We ran PET-OMAD-S (machine-learned potential) on ordered In0.8Al0.2As0.2Sb0.8 (R3m) (remark: without LO-TO splitting) and found that its top zone-centre optical mode is 338 1/cm. We ran PET-OMAD-S+D3(BJ) (machine-learned potential) on ordered Al0.5Ga0.5S (Cm) (remark: without LO-TO splitting) and found that its top zone-centre optical mode is 438 1/cm. We ran SevenNet-l3i5 (machine-learned potential) on Ba3 N2 Ni1 O1 (P4/mmm) (remark: without LO-TO splitting) and found that its top zone-centre optical mode is 562 1/cm. When C5 Mo1 Sn4 (P3m1) is calculated with PET-OMat-S (machine-learned potential) (remark: without LO-TO splitting), the top zone-centre optical mode is 636 1/cm. We ran rev-vdW-DF2 on Cu1 Se1 Tl1 (P4/nmm) (remark: without LO-TO splitting) and found that its top zone-centre optical mode is 157 1/cm. We ran MACE-MPA-0 (machine-learned potential) on silver(II) sulfate (I-4) (remark: doubtful: it relaxed to a cell whose proportions differ from the given one's by over 8%; without LO-TO splitting) and found that its top zone-centre optical mode is 914 1/cm. Experimentally, AgSO4 (beta, monoclinic CuSO4-related, P21/c) has a highest zone-centre phonon of 1184 cm⁻¹ (powder, Raman spectroscopy). We ran HSE06 hybrid DFT on Au2 C1 Ta2 (R-3m) (remark: without LO-TO splitting) and found that its top zone-centre optical mode is 686 1/cm. We ran PET-OMat-S (machine-learned potential) on ordered V6GaSi0.5Ge0.5 (Fm-3) (remark: without LO-TO splitting) and found that its top zone-centre optical mode is 344 1/cm.